DFT results

| Crystal | Symmetry | Functional | Volume per atom [Å3/atom] | lab value |
|---|---|---|---|---|
| Tl₃TaS₄ | I4̄3m | B3LYP | 32.2 | volume 28.20 Å³/atom (diffraction) |
| Ta4AlC3 | P63/mmc | r²SCAN-L | 12.9 | volume 12.64 Å³/atom (293 K, diffraction) |
| rock-salt CaS | - | rev-vdW-DF2 | 22.7 | volume 23.03 Å³/atom (diffraction) |
| CuFeSe2 | P-42m | DFT-PBE | 21.5 | CuFeSe2 (P-42c): volume 21.12 Å³/atom (diffraction) |
| K3SmGa3B12S12I | P6322 | r²SCAN0 | 20.9 | volume 21.05 Å³/atom (293 K, diffraction) |
| HfAu₃ | Pmmn | DFT-PBEsol | 17.5 | - |
| LiSn₂As₂ | R3̄m | revPBE+D3 | 21.9 | - |
| cubic ZrC | - | DFT-PBE | 13.1 | volume 12.98 Å³/atom (298 K, diffraction) |
| MnP-type PdGe | - | r²SCANh | 16.0 | volume 15.75 Å³/atom (diffraction) |
| TlBiTe₂ | R3̄m | MS2 | 34.0 | - |
| Re4Si7 | Cm | PBE0 | 13.6 | - |
| K₃Cu₃Th₂S₇ | Cmcm | vdW-DF2 | 25.4 | K3Cu3Th2S7 (Pbcn): volume 23.32 Å³/atom (273 K, diffraction) |
| AlB2-type ZrB₂ | - | DFT-r2SCAN | 10.3 | volume 10.18 Å³/atom (diffraction) |
| CsCl-type HfRu | - | DFT-r2SCAN | 16.8 | volume 16.90 Å³/atom (diffraction) |
| Ba(N₃)₂ | P2₁/m | r²SCAN0 | 16.1 | - |
| CsCl-type NiGa | - | DFT-r2SCAN | 11.9 | volume 12.09 Å³/atom (diffraction) |